Formula, Space group, Method, Volume [Å3/atom], observed
CrUSe₄, "P2/m, no. 10", r2SCAN+rVV10, 25.5, -
C₆H₅BrN₂, "P2₁/c, no. 14", r2SCAN+rVV10, 11.8, "volume 12.28 Å³/atom (173 K, diffraction)"
SrPd₂Al₉, "I4₁/amd, no. 141", r²SCAN, 17.4, -
YBe₁₃, "Fm-3c, no. 226", r²SCAN, 9.4, -
CaTi₂Rh₃, "P4/mmm, no. 123", r²SCAN, 16.6, -
Mn5As, C2/m, r²SCAN, 14.3, -
Tl₂InPaSe₄, "P2/m, no. 10", r2SCAN+rVV10, 29.1, -
Sn3B3O7F, Pna21, r²SCAN, 15.8, -
Na₂SnGe₂O₆(OH)₂, "P-1, no. 2", r²SCAN, 11.7, volume 11.45 Å³/atom (diffraction)
Fr₂C₂O₄·H₂O, "C2/c, no. 15", r²SCAN, 17.4, -
Ra2GdTaO6, Fm-3m, r²SCAN, 15.9, -
NaTl₃Cr₂O₈, "P-3m1, no. 164", r²SCAN, 16.4, -
Zr3P2, Pnma, r²SCAN, 18.8, -
CsRbAsH, "Cm, no. 8", r2SCAN+rVV10, 30.8, -
MgAlB4, Pbam, r²SCAN, 9.3, -
Y₃IrPtAl₂Sn₂, "Amm2, no. 38", r²SCAN, 21.6, -
NaLi₃Ru₂O₆, "C2/m, no. 12", r²SCAN, 9.4, -
KCu4(AsO4)3, C2/c, r²SCAN, 12.4, -
Rb₃Sm₃ZrSe₈, "R-3m, no. 166", r2SCAN+rVV10, 32.2, -
Mg₂Pt₅Si₃, "Cmc2₁, no. 36", r²SCAN, 15.2, -
Ag₂SbS₃, "Immm, no. 71", r²SCAN, 19.9, -
AgMgSe₂, "P4/mmm, no. 123", r²SCAN, 20.5, -
MgZn₂MnS₄, "I-42m, no. 121", r²SCAN, 20.9, -
Y₅In, "Cm, no. 8", r²SCAN, 31.1, -
PaHI₂, "P6₃/mmc, no. 194", r2SCAN+rVV10, 27.3, -
Cs3Tm2BiTe6, C2/m, r2SCAN+rVV10, 38.7, -
Rb₃Pr₂NdO₆, "C2/m, no. 12", r²SCAN, 19.2, -
Hf₂AsP, "P6₃/mmc, no. 194", r²SCAN, 18.7, -
CrSnF₅, "Immm, no. 71", r2SCAN+U, 15.8, -
Sc₂Ga₂Te, "R-3m, no. 166", r²SCAN, 21.4, -
Zr₅As₂Te₄, "R-3m, no. 166", r2SCAN+rVV10, 24.4, -
Pd₈Cu₃, "C2/m, no. 12", r²SCAN, 14.1, -